First-principles data

When B2CoMn in I-4m2, #119 is calculated with LDA (remark: doubtful: it includes the strain energy of another functional's geometry), the enthalpy of formation is -0.5 eV/atom.

When FeO4P-II (biaxially strained by +1% in the (001) plane) is calculated with PBE, the magnetic moment is 0.8 μ_B/atom.

We ran PBEsol on Cl6Cs2ScTl in Fm-3m, #225 (biaxially strained by +1.6% in the (001) plane) and found that its mean atomic volume is 34 Å³/atom.

When B31 NiSi (sheared by +4.5% between the [010] and [100] axes) is calculated with PBEsol, the density of states within about 0.2 eV of the Fermi energy is 0.265 states/eV per atom, the strain energy is 10.54 meV atom⁻¹ and the τ is 6.317 GPa.

When 1T-S2Ta is calculated with PBE+D3(BJ) (remark: without LO-TO splitting), the highest phonon wavenumber at q = 0 (without LO–TO splitting) is 376 cm-1. Experimentally, S2Ta (2H, P63/mmc) has a highest zone-centre phonon of 400 cm⁻¹ (Raman spectroscopy).

We ran WC on FeO6Pb2Ti in P4/mmm, #123 and found that its density of states within about 0.2 eV of the Fermi energy is 0.161 states/eV per atom, its near-EF spin polarization is -46.56 % and its largest on-site spin moment is 2.709 μB.

When Cd4Hg2SeTe5 in P3m1 (+1.2% biaxial strain in the (0001) plane) is calculated with MACE-MPA-0 (machine-learned potential), the strain energy is 2.120 meV atom⁻¹ and the ⟨σ∥⟩ (tension positive) is 0.784 GPa.

We ran LDA on ordered Mg0.5Hg0.5Se in R3m, #160 and found that its lattice parameter a is 4.254 Å, its c-axis lattice parameter is 20.49 Å, its mass density is 5.941 g/cm3, its average nearest-neighbor distance ⟨dNN⟩ is 2.573 Å, its minimum first-shell coordination distance d_min of Hg is 2.624 Å and its longest Hg bond length in the first coordination shell is 2.635 Å.

When dolomite-type B2O6SnSr (biaxially strained by +1% in the (0001) plane) is calculated with PET-MAD-S 1.6 (machine-learned potential), the mean atomic volume is 12 Å³/atom. In the lab, unstrained B2O6SnSr (R-3) shows a volume of 11.82 Å³/atom (diffraction).

When HfO4Si in P-6m2, #187 (biaxially strained by -3% in the (0001) plane) is calculated with r²SCAN+rVV10, the hole conductivity effective mass (directional harmonic mean) is 1.825 m₀, the strain energy is 18.70 meV atom⁻¹ and the ⟨σ∥⟩ (tension positive) is -4.117 GPa.

We ran PBEsol+SOC on NTi and found that its density of states within about 0.2 eV of the Fermi energy is 0.416 states/eV per atom and its average vF is 7.133 10⁵ m/s.

We ran PBEsol on W2MoSi6 in C2/m (-0.75% uniaxial strain along [100]) and found that its density of states within about 0.2 eV of the Fermi energy is 0.083 states/eV per atom, its strain energy is 1.230 meV atom⁻¹ and its uniaxial normal stress (compression negative) is -3.863 GPa.

When LaO3Sc in R-3c, #167 (pressurized to 2 GPa) is calculated with SCAN, the electron effective mass m* is 1.14 m₀.

When La4O12Ti3 in R-3, #148 is calculated with PBEsol (remark: doubtful: it includes the strain energy of another functional's geometry), the enthalpy of formation is -3.4 eV/atom.

We ran PBEsol on CuZr2 in C2/m, #12 (-3.6% biaxial (010) strain at constant perpendicular cell length) and found that its average nearest-neighbor distance ⟨dNN⟩ is 2.573 Å, its minimum first-shell coordination distance d_min of Cu is 2.426 Å and its longest Cu bond length in the first coordination shell is 3.205 Å.

We ran PBE on Ca2In2O5 in Ima2, #46 and found that its electron effective mass m* is 0.33 m₀.

We ran PBE+D3(BJ) on AlCuO2 in P4mm, #99 (lattice parameters set to CuGaO2 values) and found that its average nearest-neighbor distance ⟨dNN⟩ is 1.970 Å and its average Al-site bond length (4 nearest neighbors) is 1.966 Å.

When CoNi3Si8 in P4/mmm, #123 (+2% biaxial (001) strain at constant perpendicular cell length) is calculated with LDA, the density of states within about 0.4 eV of the Fermi energy is 0.246 states/eV per atom.

When Cs4PdPt in R-3m, #166 is calculated with PET-OMat-S (machine-learned potential), the C44 is 4.99 GPa, the VRH Poisson's ratio is 0.348, the polycrystalline longitudinal elastic wave velocity vl is 1.537 km/s, the transverse wave speed cT in a polycrystalline solid is 0.742 km/s and the Debye temperature from elastic constants is 68.01 K.

We ran PBE on Cd3Cs2P2Se in P6/mmm, #191 and found that its enthalpy of formation is 0.0 eV/atom.

When BaO6PbSn2 in Amm2, #38 is calculated with MACE-MPA-0+D3(BJ) (machine-learned potential), the enthalpy of formation is -2.0 eV/atom.

We ran PBEsol on ordered Sr0.5Ca0.5Cd2As2 in C2/m, #12 and found that its shear modulus (VRH average) is 30.97 GPa, its Hill-averaged Young's modulus is 78.08 GPa, its VRH Poisson's ratio is 0.261, its polycrystalline longitudinal elastic wave velocity vl is 3.990 km/s and its transverse wave speed cT in a polycrystalline solid is 2.270 km/s.

When hexagonal Cl3CsMg (biaxially strained by +0.5% in the (0001) plane) is calculated with PBE0@PBE, the calculated electronic band gap is 7.2 eV. In experiments on unstrained Cl3CsMg (P63/mmc), the band gap is 8.5 eV.

We ran PBEsol on CoPtSi2 in P21, #4 and found that its density of states within about 0.2 eV of the Fermi energy is 0.394 states/eV per atom.

We ran PBEsol on ordered Hf0.25Zr0.5Ti0.25O2 in I-42m, #121 (biaxially strained by -2% in the (110) plane) and found that its strain energy is 4.256 meV atom⁻¹ and its ⟨σ∥⟩ (tension positive) is -3.582 GPa.

When ordered Cd0.8Hg0.2S in R3m, #160 is calculated with PET-OMat-S (machine-learned potential) (remark: without LO-TO splitting), the highest phonon wavenumber at q = 0 (without LO–TO splitting) is 280 cm-1.

We ran r²SCAN on Al2In2N3P in Pmm2, #25 (biaxially strained by +1.5% in the (001) plane) and found that its longest N bond length in the first coordination shell is 2.198 Å and its out-of-plane strain ε⊥ for the (001) orientation is -2.078 %.

We ran PBEsol on AsOTa in P21/c, #14 and found that its mean atomic volume is 15 Å³/atom.

When Bi2Ca2O5 in P21/c, #14 is calculated with MACE-MPA-0 (machine-learned potential), the mean atomic volume is 17 Å³/atom.

When α-NaS in P-62m, #189 is calculated with r²SCAN, the enthalpy of formation is -1.0 eV/atom. In the lab, it shows a formation enthalpy of -397 kJ/mol for Na2S2 (298 K).

We ran PET-OMat-S (machine-learned potential) on ordered Zr0.4Hf0.6N in I4/mmm, #139 and found that its mean atomic volume is 12 Å³/atom.

We ran rSCAN on cubic SrSnO3 in Pm-3m and found that its lowest ω_opt(Γ) (< 0 if imaginary) is 82.54 cm-1.